DFT results

formula, symmetry, method, volume per atom [Å3/atom], experimental value
hexagonal ScZrAu₂Si₂ (scandium zirconium gold silicide), "P6̄m2, #187", r2SCAN meta-GGA, 18, -
orthorhombic Li₃BiF₆ (lithium bismuth fluoride), "Cmc2₁, #36", r2SCAN meta-GGA, 10, -
K4CuF6, I4/mmm, HSE06 hybrid DFT, 18, -
cubic Fe-Ga compound Fe₃Ga, "Pm3̄n, #223", DFT (PBE), 12, Fe3Ga (Pm-3m): volume = 12.45 Å³/atom (diffraction)
monoclinic H₃OCl₅, "Cm, #8", PBE+D3, 20, -
CaCoNi3B, P6/mmm, r2SCAN meta-GGA, 13, -
CsBaBi, P4/nmm, DFT (PBE), 56, -
Cu2MnFeS4, P1, r2SCAN meta-GGA, 19, -
rhombohedral chromium silicon telluride, "R3̄, #148", r2SCAN+rVV10, 28, -
Lu5Re2O12, C2/m, r2SCAN meta-GGA, 12, -
Fe(OH)3·H2O, Pc, r2SCAN+U+rVV10, 7, -
orthorhombic Ba₂AsF, "Fdd2, #43", r2SCAN+rVV10, 32, -
tetragonal cuprous ferrite, "I4̄2d, #122", r2SCAN+U, 12, CuFeO2 (R-3m): volume = 11.41 Å³/atom (diffraction)
K2NiF4-type calcium orthogermanate, -, r2SCAN+rVV10, 12, "Ca2GeO4 (Pnma): volume = 14.46 Å³/atom (295 K, diffraction)"
MnSe, P-43m, r2SCAN meta-GGA, 26, MnSe (P63mc): volume = 24.70 Å³/atom (diffraction)
Cs2RbCrO4, P21, r2SCAN+U, 22, -